First-principles data

According to r²SCAN, delta-WN (P-6m2, #187) (+2% isotropic strain within the (10-10) plane) has a density of electronic states g(E) within roughly 0.2 eV on either side of the Fermi level of 0.524 states/eV per atom, an average band velocity magnitude at E_F of 7.038 10⁵ m/s, a strain energy E_s of 20.10 meV/atom and a mean in-plane stress (negative in compression) of 15.25 GPa.
According to PET-OMat-S (machine-learned potential), CsInC2S6 (R-3) has a C44 of 4.13 GPa, a Poisson's ratio (Voigt–Reuss–Hill average) of 0.302, an isotropic aggregate V_P of 3.269 km/s, a polycrystalline transverse sound velocity of 1.741 km/s and a θ_D from the mean sound velocity of 191.9 K.
At the GGA-PBEsol level, BaGaAlSe4 (barium gallium aluminum selenide) (P4/nbm, #125) (+0.75% isotropic strain within the (001) plane) (remark: without LO-TO splitting) shows a maximum zone-center phonon frequency (no LO-TO splitting) of 391 cm⁻¹.
According to BLYP, LaMoN3 (lanthanum molybdenum nitride) (Ama2, #40) (with the lattice vectors of YMoN3) has a theoretical energy band gap of 1.11 eV.
At the MS1 level, 1T-HfS2 (P-3m1, #164) (uniaxially strained by +1.5% along [11-20]) shows a theoretical energy band gap of 1.31 eV. As measured, unstrained HfS2 (1T, CdI2-type, P-3m1) has a band gap of 1.99 eV (300 K, optical absorption).
According to HSE, Be4Se3O (P-43m, #215) has a theoretical energy band gap of 2.47 eV.
At the rVV10 level, Sn2WMoS8 (tin tungsten molybdenum sulfide) (P3m1, #156) shows an E_f of -0.47 eV per atom.
At the GGA-PBEsol level, CdAlSbSe (R3m, #160) (remark: without LO-TO splitting) shows a maximum zone-center phonon frequency (no LO-TO splitting) of 337 cm⁻¹.
At the r²SCAN level, RbBe2F5 (rubidium beryllium fluoride) (C2, #5) (sheared by +4.5% between the [001] and [010] axes) shows a static ε_r of 4.6.
At the SevenNet-0 (machine-learned potential) level, Lu2B2O4SeS (Cm, #8) shows a bulk modulus K of 54 GPa.
At the LAK level, wolframite-type ScNbO4 (P2/c, #13) (remark: doubtful: it includes the strain energy of another functional's geometry) shows an E_f of -3.35 eV per atom.
At the GGA-PBEsol level, SnCdS2 (tin cadmium sulfide) (C2, #5) shows a lowest optical-branch frequency at the BZ center (negative for an imaginary mode) of 52.98 cm⁻¹.